Computed values

PW91 predicts that KMnP (P4/nmm) (remark: not the ground state) has a density of states within about 0.2 eV of the Fermi level of 0.745 states/eV per atom, a spin polarisation near the Fermi level of -44.86 % and a largest spin moment on one atom of 1.702 μB. Experimentally, it has an ordered moment of 3.96 μB (powder, for Mn, 12 K, neutron diffraction).
DFT (PBE) gives AsNa$_{2}$PRe$_{2}$ (P4mm) (+1.5% biaxial strain in the (001) plane) a density of states within about 0.2 eV of the Fermi level of 0.532 states/eV per atom, an energy relative to the unstrained cell of 5.003 meV/atom and a mean in-plane stress, positive in tension of 2.819 GPa.